Benchmark for C13H14N2O6 (P1)

Volume: calculated: r2SCAN+rVV10 9.18 Å³/atom | experiment: 9.85 Å³/atom (295 K, diffraction)